DFT results

We ran PBE+D3 on sursassite (Mn₂Al₃Si₃O₁₁(OH)₃) (remark: D3 may have made this false) and found that its volume is 9 Å³/atom. When it is measured, the volume is 9.33 Å³/atom (diffraction).
We ran DFT-PBEsol on Li3NiCoMnO6 in C2 and found that its volume is 8 Å³/atom.
When Re₂O₇ in P2₁2₁2₁, orthorhombic is calculated with r2SCAN0, the volume is 15 Å³/atom. Measurements on it find a volume of 14.38 Å³/atom (diffraction).
We ran rVV10 on sulvanite Cu₃NbS₄ and found that its volume is 21 Å³/atom. Experimentally, it has a volume of 20.80 Å³/atom (294 K, diffraction).
When calciotantite (CaTa₄O₁₁) is calculated with PBE+D3, the volume is 13 Å³/atom. Experiment gives CaTa4O11 (P6322) a volume of 12.84 Å³/atom (diffraction).
When A15 Cr₃Ir is calculated with OFR2, the volume is 13 Å³/atom. Experimentally, it has a volume of 12.85 Å³/atom (diffraction).
When WCl6 in R-3 is calculated with DFT-r2SCAN, the volume is 28 Å³/atom. Measurements on it find a volume of 25.50 Å³/atom (diffraction).
When lanthanum orthoferrite (LaFeO₃) is calculated with DFT-HSE06, the volume is 12 Å³/atom. As measured, it has a volume of 12.11 Å³/atom (diffraction).
We ran PBE+D3 on cryolite (Na₃AlF₆) and found that its volume is 12 Å³/atom. Experimentally, it has a volume of 11.79 Å³/atom (295 K, diffraction).
When W₅B₂₁ in P6₃/m, hexagonal is calculated with HSEsol, the volume is 8 Å³/atom.
We ran optB86b-vdW on Ru2Ge3 in P-4c2 and found that its volume is 15 Å³/atom. Measurements on it find a volume of 14.76 Å³/atom (diffraction).
When tetragonal GdC₂ is calculated with r2SCAN+rVV10, the volume is 14 Å³/atom.